## Li2NaAuO [P4/mmm]
PBEsol results
average volume per atom: 14 Å³ per atom

## CaB2GeO6 [R-3]
r2SCAN results
average volume per atom: 10 Å³ per atom

## Fr2CuAgTiS4 [C222, orthorhombic], uniaxial [010] strain of -2%
PBEsol results
average volume per atom: 26 Å³ per atom

## Cs2SrMg2S4 [C2/m, monoclinic], +1.6% (001) biaxial strain
HSE06 results
average volume per atom: 31 Å³ per atom

## NbPdCu4 [F-43m]
MS1 results
average volume per atom: 13 Å³ per atom

## zircon-type lutetium orthovanadate
r2SCAN results
average volume per atom: 13 Å³ per atom
observed: volume 12.80 Å³/atom (298 K, diffraction)

## ordered Sn0.25Si0.125Ge0.625 [Cm, monoclinic]
HSE06 results
average volume per atom: 25 Å³ per atom

## PbCu2O3 [Cmmm]
PBEsol results
average volume per atom: 13 Å³ per atom

## Na3AgF3Br [Pm-3m]
r2SCAN0 results
average volume per atom: 17 Å³ per atom

## L12 Pt3Sn [Pm-3m, cubic], -2% (001) biaxial strain
r2SCAN+SOC results
average volume per atom: 16 Å³ per atom
observed: unstrained Pt3Sn (Pm-3m): volume 16.00 Å³/atom (diffraction)

## SrSeO4 [I41/a]
PBEsol results
average volume per atom: 14 Å³ per atom
observed: SrSeO4 (P21/c): volume 14.52 Å³/atom (diffraction)

## stannite Cu2HgSiTe4
PBEsol results
average volume per atom: 27 Å³ per atom